WCu6Al5 (Cmmm) was studied in PBEsol, where its formation energy equals -0.08 eV atom⁻¹.
Within HSE06, Zr3Ti3Sn2Ge (P-62m) is found to have a formation energy of -0.67 eV atom⁻¹.
Sc2AuGa3 (P3m1) was studied in r2SCAN, where its formation energy equals -0.75 eV atom⁻¹.
Within r2SCAN, Nb4WCr3N4 (Amm2) is found to have a formation energy of -0.82 eV atom⁻¹.
ZrMn3Pd12 (P4/mmm) was studied in PBEsol, where its formation energy equals -0.36 eV atom⁻¹.
Within HSE06, PdAuCu3In (P3m1) is found to have a formation energy of -0.19 eV atom⁻¹.
Ba2Pt4CuGe3 (P-4m2) was studied in PBEsol, where its formation energy equals -0.67 eV atom⁻¹.
Within MACE-MPA-0 (machine-learned potential), Ti3GaN (Cmcm) is found to have a formation energy of -1.08 eV atom⁻¹.
Within PBEsol, CaPdSn (P2_1/c) is found to have a formation energy of -0.75 eV atom⁻¹.
Within PBEsol+D3(BJ), GaSe (Fm-3m) is found to have a formation energy of -0.44 eV atom⁻¹. In the lab, GaSe (P-6m2) shows a formation enthalpy of -159 kJ/mol (298 K).
Within PBEsol, Mg2Pt9Ru (P4/mmm) is found to have a formation energy of -0.37 eV atom⁻¹.
Within r2SCAN, Pb2MoWO8 (I-4) is found to have a formation energy of -2.05 eV atom⁻¹.
C4H9NS3 (P212121) was studied in rVV10, where its formation energy equals -0.14 eV atom⁻¹.
Within r2SCAN, La2CoNiC (P4/mmm) is found to have a formation energy of -0.16 eV atom⁻¹.
Within RPA@r2SCAN, AlMo5 (Cmmm) is found to have a formation energy of -0.06 eV atom⁻¹.
Within optB88-vdW, CaAg2GeS3Se (P2_1) (remark: doubtful: it includes the strain energy of another functional's geometry) is found to have a formation energy of -0.81 eV atom⁻¹.